{"formula": "SrPbPI", "sg": "Pmm2, orthorhombic", "xc": "rev-vdW-DF2", "minimum optical phonon frequency ω_min at the Γ point (imaginary modes negative) [cm^-1]": -27.62}
{"formula": "ordered Sn0.125Si0.375Ge0.5", "sg": "Amm2, orthorhombic", "case": "biaxially strained by -2% in the (001) plane", "xc": "GFN1-xTB (tight binding)", "minimum optical phonon frequency ω_min at the Γ point (imaginary modes negative) [cm^-1]": 30.08}
{"formula": "chromium niobate", "sg": "Cmmm, orthorhombic", "case": "at the lattice parameters of TiNbO4", "xc": "PET-OMat-S (machine-learned potential)", "minimum optical phonon frequency ω_min at the Γ point (imaginary modes negative) [cm^-1]": -96.97}
{"formula": "AgIn", "sg": "P-6m2, hexagonal", "case": "+1.5% uniaxial strain parallel to [11-20]", "xc": "RPBE", "minimum optical phonon frequency ω_min at the Γ point (imaginary modes negative) [cm^-1]": 59.69}
{"formula": "ordered InAs0.5Sb0.5", "sg": "P3m1, trigonal", "xc": "AM05", "minimum optical phonon frequency ω_min at the Γ point (imaginary modes negative) [cm^-1]": 35.59}
{"formula": "LaAg2", "sg": "P6/mmm, hexagonal", "xc": "DFT (PBEsol)", "minimum optical phonon frequency ω_min at the Γ point (imaginary modes negative) [cm^-1]": 75.32}
{"formula": "hexagonal potassium bismuthide", "sg": "P63/mmc, hexagonal", "case": "at the lattice parameters of K3Sb", "xc": "DFT (PBE)", "minimum optical phonon frequency ω_min at the Γ point (imaginary modes negative) [cm^-1]": 28.64}
{"formula": "Ag2Ge2O3", "sg": "R-3m, rhombohedral", "case": "P = 1.5 GPa", "xc": "PET-OMAD-S (machine-learned potential)", "minimum optical phonon frequency ω_min at the Γ point (imaginary modes negative) [cm^-1]": -147.2}
{"formula": "SnSi4C5", "sg": "I-4m2", "case": "at 10 GPa", "xc": "DFT (PBEsol)", "minimum optical phonon frequency ω_min at the Γ point (imaginary modes negative) [cm^-1]": 138.1}
{"formula": "Cu2AuAl", "sg": "Fm-3m, cubic", "case": "P = 5 GPa", "xc": "EAM (force field)", "minimum optical phonon frequency ω_min at the Γ point (imaginary modes negative) [cm^-1]": 161.8}
{"formula": "MgSnN2", "sg": "P3m1", "case": "on the lattice of MgGeN2", "xc": "PET-OMat-S (machine-learned potential)", "minimum optical phonon frequency ω_min at the Γ point (imaginary modes negative) [cm^-1]": 99.59}
{"formula": "ScPb2SbO6", "sg": "Fm-3m, cubic", "xc": "MACE-MPA-0 (machine-learned potential)", "minimum optical phonon frequency ω_min at the Γ point (imaginary modes negative) [cm^-1]": -138.4}
{"formula": "ScCu2GaO4", "sg": "P-3m1", "case": "+0.8% uniaxial strain along [0001]", "xc": "DFT (PBEsol)", "minimum optical phonon frequency ω_min at the Γ point (imaginary modes negative) [cm^-1]": 46.92, "direction-averaged optical dielectric constant": 6.088, "isotropically averaged refractive index n(λ → ∞)": 2.467}
{"formula": "chalcopyrite zinc germanium arsenide", "case": "+1.5% uniaxial strain parallel to [001]", "xc": "PET-OMat-S (machine-learned potential)", "minimum optical phonon frequency ω_min at the Γ point (imaginary modes negative) [cm^-1]": 70.93}
{"formula": "Sr2MoCrO6", "sg": "P4/mmm, tetragonal", "xc": "PET-OMat-S (machine-learned potential)", "remark": "not the ground state", "minimum optical phonon frequency ω_min at the Γ point (imaginary modes negative) [cm^-1]": 94.57}
{"formula": "NiAs-type AlP", "sg": "P63/mmc", "case": "+0.5% biaxial strain in the (0001) plane", "xc": "PET-OMat-S (machine-learned potential)", "minimum optical phonon frequency ω_min at the Γ point (imaginary modes negative) [cm^-1]": 158.1}
{"formula": "CdFeOS", "sg": "R3m, rhombohedral", "xc": "PET-OMat-S (machine-learned potential)", "remark": "doubtful: it relaxed to a cell whose proportions differ from the given one's by over 8%", "minimum optical phonon frequency ω_min at the Γ point (imaginary modes negative) [cm^-1]": -130.1}
{"formula": "carbon", "case": "two-dimensional crystal", "xc": "PBE+D3(BJ)", "minimum optical phonon frequency ω_min at the Γ point (imaginary modes negative) [cm^-1]": 875.2}
{"formula": "MgZn2O3", "sg": "P3m1, trigonal", "xc": "DFT (LDA)", "minimum optical phonon frequency ω_min at the Γ point (imaginary modes negative) [cm^-1]": 84.64, "direction-averaged optical dielectric constant": 4.151}
{"formula": "Pt2NCl", "sg": "P-4m2, tetragonal", "xc": "MACE-MPA-0 (machine-learned potential)", "minimum optical phonon frequency ω_min at the Γ point (imaginary modes negative) [cm^-1]": 64.96}
{"formula": "Mo3NbN4", "sg": "Cmmm", "xc": "DFT (PBEsol)", "minimum optical phonon frequency ω_min at the Γ point (imaginary modes negative) [cm^-1]": -296.0}
{"formula": "Al2SnWO8", "sg": "Cm", "xc": "PET-MAD-S 1.6 (machine-learned potential)", "minimum optical phonon frequency ω_min at the Γ point (imaginary modes negative) [cm^-1]": 52.33}
{"formula": "Rh6PbGe", "sg": "P-6m2, hexagonal", "xc": "SevenNet-0 (machine-learned potential)", "minimum optical phonon frequency ω_min at the Γ point (imaginary modes negative) [cm^-1]": -56.92}
{"formula": "germania", "sg": "I41/amd, tetragonal", "experiment": "GeO2 (P42/mnm): electronic permittivity 4.1 (in the basal plane); GeO2 (hexagonal, P3121): size of the birefringence 0.04; GeO2 (quartz, P3121): refractive index 1.735", "xc": "DFT (PBEsol)", "minimum optical phonon frequency ω_min at the Γ point (imaginary modes negative) [cm^-1]": 192.3, "direction-averaged optical dielectric constant": 4.038, "isotropically averaged refractive index n(λ → ∞)": 2.010, "birefringence n_∥ − n_⊥ relative to the optic axis": 0.015}
{"formula": "InAlN2", "sg": "P3m1", "case": "-1.5% uniaxial strain along [0001]", "xc": "DFT (PBEsol)", "minimum optical phonon frequency ω_min at the Γ point (imaginary modes negative) [cm^-1]": 143.6}
{"formula": "ordered AlP0.75As0.25", "sg": "Amm2, orthorhombic", "case": "biaxially strained by -1.2% in the (001) plane", "xc": "DFT (LDA)", "minimum optical phonon frequency ω_min at the Γ point (imaginary modes negative) [cm^-1]": 78.38}
{"formula": "beta-tin", "xc": "GFN1-xTB (tight binding)", "minimum optical phonon frequency ω_min at the Γ point (imaginary modes negative) [cm^-1]": -53.94}
{"formula": "ordered Ge0.25Si0.75", "sg": "Pmn21, orthorhombic", "case": "biaxially strained by +3% in the (010) plane", "xc": "GFN1-xTB (tight binding)", "minimum optical phonon frequency ω_min at the Γ point (imaginary modes negative) [cm^-1]": 84.81}
{"formula": "ordered Ge0.5Si0.5O2", "sg": "Cmmm, orthorhombic", "case": "at the lattice parameters of SnSiO4", "xc": "WC", "minimum optical phonon frequency ω_min at the Γ point (imaginary modes negative) [cm^-1]": 165.5}
{"formula": "rock-salt aluminum nitride", "case": "biaxially strained by -4.5% in the (110) plane", "xc": "CHGNet 0.3.0 (machine-learned potential)", "minimum optical phonon frequency ω_min at the Γ point (imaginary modes negative) [cm^-1]": 209.4}
{"formula": "CaMgF4", "sg": "Cmmm", "case": "+1.2% uniaxial strain along [100]", "xc": "DFT (PBE)", "minimum optical phonon frequency ω_min at the Γ point (imaginary modes negative) [cm^-1]": 72.24, "direction-averaged optical dielectric constant": 2.042, "isotropically averaged refractive index n(λ → ∞)": 1.429}
{"formula": "cubic cesium lead fluoride", "case": "+1% uniaxial strain parallel to [001]", "xc": "CHGNet 0.3.0+D3(BJ) (machine-learned potential)", "minimum optical phonon frequency ω_min at the Γ point (imaginary modes negative) [cm^-1]": -29.61}